Simulation summary

* CaCuIn₂ intermetallic (Cmcm): DFT-r2SCAN (remark: without LO-TO splitting) top optical phonon 187 cm-1
* LiHgPS4 (I-4): DFT-r2SCAN (remark: without LO-TO splitting) top optical phonon 543 cm-1
* Y₂OS₂ (P2₁/c): DFT-r2SCAN (remark: without LO-TO splitting) top optical phonon 516 cm-1
* nickel palladium fluoride NiPd₂F₉ (P321): r2SCAN+U (remark: has imaginary modes; without LO-TO splitting) top optical phonon 602 cm-1
* AgSnGeO₅ (C2/c): DFT-r2SCAN (remark: has imaginary modes; without LO-TO splitting) top optical phonon 837 cm-1
* Cu₂MnSnTe₂Se₂ (C2): r2SCAN+rVV10 (remark: without LO-TO splitting) top optical phonon 228 cm-1
* α-LiNH₂: DFT-r2SCAN (remark: without LO-TO splitting) top optical phonon 3508 cm-1; vs observed: highest zone-centre phonon = 3324 cm⁻¹ (tetragonal lithium amide, powder, Raman microscopy)
* Ag₄SiO₄ (P4₂/n): DFT-r2SCAN (remark: without LO-TO splitting) top optical phonon 884 cm-1